Computed values

crystal & space group & system & theory & remark & electrical resistivity at 300 K [μΩ·cm] & experiment \\
\hline
palladium & #225 & under biaxial strain of -3% in the (001) plane, other dimensions fixed & PBEsol & - & 6.4 & unstrained Pd (Fm-3m): resistivity 10.8 μΩ cm (293 K) \\
C54-titanium disilicide & - & under an applied pressure of 4 GPa & PBEsol & - & 9.9 & TiSi2 (C54, Fddd) at ambient pressure: resistivity 15 μΩ cm (approximate) \\
hcp yttrium & - & under an applied pressure of 4.5 GPa & r2SCAN & - & 68.4 & Y (hcp, P63/mmc) at ambient pressure: resistivity 59.6 μΩ cm (298 K) \\
AuAg2Cd & P-3m1 & - & PBEsol & - & 3.9 & - \\
Al3CuPt & #156 & in the unit cell of NiCuAl3 & PBEsol & - & 6.8 & - \\
TiW3 & P4/mmm & - & r2SCAN & - & 7.3 & - \\
rock-salt ScAs & Fm-3m & -1% biaxial strain in the (001) plane & PBEsol & - & 13.3 & unstrained ScAs (Fm-3m): resistivity 219 μΩ cm (powder, 300 K, four-lead) \\
TiWMoAl & F-43m & - & r2SCAN & doubtful & 96.6 & - \\
alpha-Zr & P63/mmc & +1.2% uniaxial strain along [11-20] & PBEsol & - & 52.3 & unstrained Zr (α, hcp, P63/mmc): resistivity 41 μΩ cm (298 K) \\
TaNbCN & P3m1 & - & r2SCAN & - & 45.9 & - \\
bcc elemental tantalum & - & -1% (001) biaxial strain & r2SCAN & - & 14.1 & unstrained Ta (Im-3m): resistivity 13 μΩ cm (293 K) \\
CrB-type calcium monosilicide & - & - & PBEsol & - & 32.1 & resistivity 61.8 μΩ cm (CrB type, 300 K, four-point van der Pauw) \\
rock-salt tantalum(IV) carbide & - & under biaxial strain of +1.6% in the (001) plane, other dimensions fixed & PBEsol & - & 18.5 & unstrained TaC (fcc, Fm-3m): resistivity 30 μΩ cm (293 K) \\
Lu & P63/mmc & at 8 GPa & r2SCAN & - & 45.7 & Lu (hcp, P63/mmc) at ambient pressure: resistivity 60 μΩ cm (298 K) \\
LaRhSi3 & #107 & - & PBEsol & - & 28.0 & - \\
δ′-niobium(III) nitride & - & under an applied pressure of 8 GPa & r2SCAN & - & 16.2 & NbN (phase not stated) at ambient pressure: resistivity 60 μΩ cm (300 K, nitrided powder) \\